* K2ScTlI6 in R3, Se_{I} (site 2 of 2), substituted fraction x = 1/24: HSE06 hybrid DFT a-axis length 8.509 Å, lattice constant c 21.86 Å, average distance from the impurity site to its closest neighbour 2.621 Å, relative variation of the volume per atom -0.903 %
* Cu3PSe4 in Pmn21: r2SCAN meta-GGA a-axis length 7.680 Å, length of lattice vector b 6.665 Å, lattice constant c 6.376 Å; vs measured: a = 7.685, b = 6.656, c = 6.377 Å (on the paper's own axes)
* Ag2In2Se3Te in C2, Br substituting for Te, 1 in 4: r2SCAN meta-GGA a-axis length 13.63 Å, length of lattice vector b 6.207 Å, lattice constant c 6.274 Å, average distance from the dopant site to its 4 nearest neighbors 2.944 Å, relative variation of the volume per atom 0.727 %
* MgAg3Ga3 in R-3m: r2SCAN meta-GGA a-axis length 8.404 Å, lattice constant c 13.00 Å, ρ 6.979 g/cm3, nearest-neighbor distance averaged over all atoms 2.682 Å, closest atom–atom distance 2.659 Å
* In6GaAlP8 in R3m: r2SCAN meta-GGA a-axis length 4.097 Å, lattice constant c 80.49 Å
* CdHgMg3Se5 in Cm: DFT (PBEsol) a-axis length 7.371 Å, length of lattice vector b 4.262 Å, lattice constant c 17.45 Å, ρ 4.776 g/cm3, nearest-neighbor distance averaged over all atoms 2.592 Å, average nearest-neighbor distance around Mg (CN = 4) 2.582 Å
* Sc4PSe2S in P2/m, Te substituting for S, 1 in 4: r2SCAN meta-GGA a-axis length 6.616 Å, length of lattice vector b 3.805 Å, lattice constant c 6.673 Å, average distance from the dopant site to its 6 nearest neighbors 2.839 Å, relative variation of the volume per atom 2.598 %
* AlB2-type HfB2 in P6/mmm, Cu_{Hf}, substituted fraction x = 1/8: r2SCAN meta-GGA a-axis length 3.119 Å, lattice constant c 3.483 Å, average distance from the dopant site to its 12 nearest neighbors 2.521 Å, relative variation of the volume per atom -0.734 %
* VPt2SSe5 in Cm: r2SCAN+D3(BJ) a-axis length 13.08 Å, length of lattice vector b 3.625 Å, lattice constant c 8.153 Å, ρ 7.687 g/cm3, nearest-neighbor distance averaged over all atoms 2.431 Å, ∠(a, c) of the conventional cell 104.1 deg
* scheelite-type SrMoO4, Ni_{Mo}, substituted fraction x = 1/4: HSE06 hybrid DFT a-axis length 5.408 Å, lattice constant c 12.17 Å, average distance from the dopant site to its 4 nearest neighbors 1.724 Å, relative variation of the volume per atom 0.462 %
* Pt3Pd7 in P-1, Ag_{Pd} (site 1 of 4), substituted fraction x = 1/21: r2SCAN meta-GGA a-axis length 3.922 Å, length of lattice vector b 5.536 Å, lattice constant c 7.339 Å, average distance from the dopant site to its 12 nearest neighbors 2.785 Å, relative variation of the volume per atom 0.454 %
* MAX-phase V2GaC, Mn_{Ga}, substituted fraction x = 1/8: r2SCAN meta-GGA a-axis length 2.908 Å, lattice constant c 12.89 Å, average distance from the dopant site to its 12 nearest neighbors 2.819 Å, relative variation of the volume per atom 0.199 %
* LaRuFeP2 in I-4m2, Lu_{La}, substituted fraction x = 1/5: r2SCAN meta-GGA a-axis length 3.919 Å, lattice constant c 10.67 Å, average distance from the dopant site to its 16 nearest neighbors 3.213 Å, relative variation of the volume per atom -2.978 %
* Mg3Ru in I4/mmm: r2SCAN meta-GGA a-axis length 4.108 Å, lattice constant c 16.30 Å
* anti-Ruddlesden–Popper Ca4Bi2O, S_{O}, substituted fraction x = 1/5: r2SCAN meta-GGA a-axis length 4.808 Å, lattice constant c 16.62 Å, average distance from the dopant site to its 4 nearest neighbors 2.621 Å, relative variation of the volume per atom 3.751 %
* HfPd2In, (110) slab, ≈10-Å-thick layer: DFT (PBEsol) a-axis length 4.736 Å, length of lattice vector b 6.326 Å, nearest-neighbor distance averaged over all atoms 2.720 Å, separation of the outermost nuclei along the surface normal 7.395 Å